First-principles data

## A15 Ti3Ir, Li_{Ti} defect, 1 in every 24 substituted
hybrid DFT (HSE06) results
remark: doubtful: the cell isn't fully relaxed
substitutional energy: 1.51 eV

## B11 TiAg
DFT (r2SCAN) results
unit-cell parameter a: 2.898 Å
c lattice constant: 8.158 Å
experimental value: a = 2.903 Å

## wolframite-type gallium niobate, (001) surface plane, 12.4 Å thick film
hybrid DFT (HSE06) results
E_surf: 1.30 J/m^2

## 9R-barium germanate
DFT (r2SCAN) results
direction-averaged hole mass mh (harmonic mean): 1.843 mₑ
Voigt–Reuss–Hill shear modulus: 74.32 GPa
E_VRH: 186.7 GPa
stiffness matrix element C11: 233.8 GPa
stiffness matrix element C12: 79.35 GPa
stiffness matrix element C13: 49.91 GPa

## Hf2FeCo3Ni3 in P1
DFT (r2SCAN) results
magnetic moment: 0.80 μB/atom

## Ta2NbW3 in Cmmm, (010) surface, 13.6 Å film
hybrid DFT (HSE06) results
remark: doubtful: it includes the strain energy of another functional's geometry
E_surf: 3.11 J/m^2

## Cr4Ru in I4/m, (100) surface plane, 9.6 Å thick film
DFT (r2SCAN) results
work function: 4.30 eV

## CdAl4As4S in Cm
DFT (r2SCAN) results
direction-averaged hole mass mh (harmonic mean): 0.325 mₑ
median of the energy distribution of optical transitions: 5.005 eV

## Ba2SrIn2As4 in C2/m
DFT (PBEsol) results
shortest interatomic contact: 2.602 Å

## ordered W0.25Mo0.75SeTe in Cm, nanosheet, thickness of 2 layers
HLE16 results
remark: doubtful
IP: 6.70 eV

## AuCu3-type YPd3, v_{Y}^× defect, 32 atoms per supercell
DFT (PBEsol) results
near-Fermi-level density of states (DOS, window half-width ≈ 0.4 eV): 0.804 states/eV per atom

## GaBiTe2 in R-3m
DFT (PBEsol) results
wavenumber of the lowest-lying optical phonon at the Brillouin zone centre (negative if imaginary): 44.97 cm-1

## HfNb6Mo2 in C2/m, (001) surface plane, 9.3 Å thick film
hybrid DFT (HSE06) results
computed bandgap energy: 0.00 eV

## beta′-molybdic oxide in P21/c, Au_{Mo} defect (6-fold site), 1 in every 8 substituted
DFT (PBEsol) results
remark: doubtful: the moment doesn't fit the electron count, so bands are partly filled on this k-mesh
computed widest gap in the density of states around EF: 0.708 eV
computed occupied-unoccupied gap: 0.000 eV
experimental value: undoped MoO3 (orthorhombic alpha-MoO3, Pnma): band gap 3.2 eV

## V6RhCu in Pm-3, neutral Rh vacancy, 32-atom cell, from the pure elements
DFT (PBEsol) results
formation energy: 4.54 eV

## Mn3P in Cmcm, (001) surface plane, 6.9 Å thick film
DFT (r2SCAN) results
remark: not the ground state
mean nearest-neighbour distance: 2.404 Å
extent of the slab's atomic coordinates along the surface normal: 5.689 Å
shortest interatomic contact: 2.305 Å

## RuFeIr4 in Pmmm, neutral Ir vacancy (next to 1 Fe, 7 Ir and 4 Ru), 36-atom cell
DFT (r2SCAN) results
average outward breathing displacement of the defect's nearest neighbours: -0.028 Å
maximum change in position of a host atom: 0.053 Å

## Co2NiB in I-4, (110) surface plane, 11.8 Å thick film
hybrid DFT (HSE06) results
remark: doubtful: the cells may differ in a second way, such as a distortion that only some of them made, so their differences needn't come from the stated change
magnetic moment: 1.00 μB/atom

## Y2Cu3Zn4Al in P-4m2, Ga_{Al} defect, 1 in every 4 substituted
hybrid DFT (HSE06) results
near-Fermi-level density of states (DOS, window half-width ≈ 0.4 eV): 0.437 states/eV per atom

## ordered Hf0.5Zr0.5Si0.5Ge0.5O4 in I-4m2
hybrid DFT (HSE06) results
stiffness matrix element C44: 101.5 GPa
alloy formation enthalpy from the I-4m2 parent compounds Hf2SiGeO8 and Zr2SiGeO8: 0.617 meV per atom
polycrystalline Poisson's ratio ν (Hill average): 0.303
polycrystalline P-wave velocity: 7.675 km/s
transverse acoustic velocity vT in polycrystalline form: 4.077 km/s
Debye temperature (elastic): 606.6 K

## Mg2Hf2Zr in I4/mmm, v_{Zr}^× defect, 25 atoms per supercell
r²SCAN+SOC results
near-Fermi-level density of states (DOS, window half-width ≈ 0.4 eV): 0.802 states/eV per atom

## Zr2AgAl2 in P4/mbm
r²SCAN+SOC results
near-Fermi-level density of states (DOS, window half-width ≈ 0.2 eV): 0.407 states/eV per atom

## SrPtZn in P-62m, (10-10) surface plane, 6.3 Å thick film
hybrid DFT (HSE06) results
remark: doubtful: it includes the strain energy of another functional's geometry
E_surf: 0.82 J/m^2

## Co2NiAl4 in R3m, (11-20) surface plane, 4.1 Å thick film
hybrid DFT (HSE06) results
remark: doubtful: it includes the strain energy of another functional's geometry
E_surf: 1.56 J/m^2